Measurements on the (110) surface of InP (F-43m) find an ionisation energy of 5.85 eV ((110) face, photoemission). LDA predicts that a (110)-oriented zinc blende InP surface (16.6 Å film) has an ionisation energy of 5.28 eV.